HISS+SOC run on Co1 Mo1 Pt1 (Cmmm) finished: density of states within about 0.2 eV of the Fermi level = 0.530 states/eV per atom
DFT-PBEsol run on Al1 In2 N4 Sc1 (P4/mmm) finished: mean electron effective mass = 0.15 electron masses
MACE-MPA-0 (machine-learned potential) run on Co1 Fe1 Ta1 Ti1 (F-43m), (001) plane strained biaxially by -2% finished: volume = 14 Å³ per atom
DFT-PBEsol run on Cd1 Hg2 Mg1 Te4 (R3m) (remark: without LO-TO splitting) finished: highest zone-center phonon frequency = 255 cm⁻¹
optB88-vdW+U+SOC run on Al1 Cu2 Eu1 (R-3m) finished: density of states within about 0.2 eV of the Fermi level = 0.513 states/eV per atom, largest spin moment on one atom = 6.709 μB, largest orbital moment on one atom, in size = 0.033 μB
DFT-HSE06 run on germanium monoxide (P4/nmm) finished: computed band gap = 2.7 eV
PET-MAD-S 1.6 (machine-learned potential) run on F6 In2 Ti1 (P-3m1), +1.6% uniaxial strain parallel to [1-100] finished: energy relative to the unstrained cell = 0.303 meV/atom, uniaxial stress, positive in tension = 0.284 GPa
SOGGA run on Ba1 Nb1 O6 Sc1 Sn1 (R3m) finished: mean electron effective mass = 0.92 electron masses
HSE06+D3(BJ) run on C6H8O2 (C2/c), at 8 GPa finished: computed band gap = 3.0 eV
DFT-PBEsol run on Cu1 Pt1 (Pmmn) finished: elastic Debye temperature = 259.7 K [observed: Cu1 Pt1 (R-3m): Debye temperature = 313.6 K (calorimetric, specific heat below 30 K)]
DFT-HSE06 run on Hf1 Si4 Ti2 W1 (Pmm2) (remark: without LO-TO splitting) finished: highest zone-center phonon frequency = 439 cm⁻¹
DFT-PBEsol run on Al3 Ga2 N5 (Imm2) finished: hole mass (harmonic mean over directions) = 0.888 m_e
HSE06+D3(BJ) run on delta-Sb2Te, +3% uniaxial strain parallel to [11-20] finished: computed band gap = 0.0 eV
DFT-r2SCAN run on Au5 Os2 Si1 (Pbam), keeping the Fe2Au5Si lattice finished: mean distance to the nearest neighbour = 2.606 Å, mean distance from the Os site to its 12 nearest neighbours = 2.847 Å
DFT-HSE06 run on copper germanium sulfide (Imm2) (remark: doubtful: it includes the strain energy of another functional's geometry) finished: formation energy = -0.4 eV per atom [observed: Cu2GeS3 (Cc): formation enthalpy = -213.7 kJ/mol (298 K, EMF)]
DFT-PBEsol run on Al1 Cu2 Ni3 (C2/m) finished: formation energy = -0.2 eV per atom